DFT results

According to DFT (PBEsol), rock-salt titanium mononitride has a cell volume per atom of 9 Å³/atom. In experiments on it, the volume is 9.51 Å³/atom (diffraction).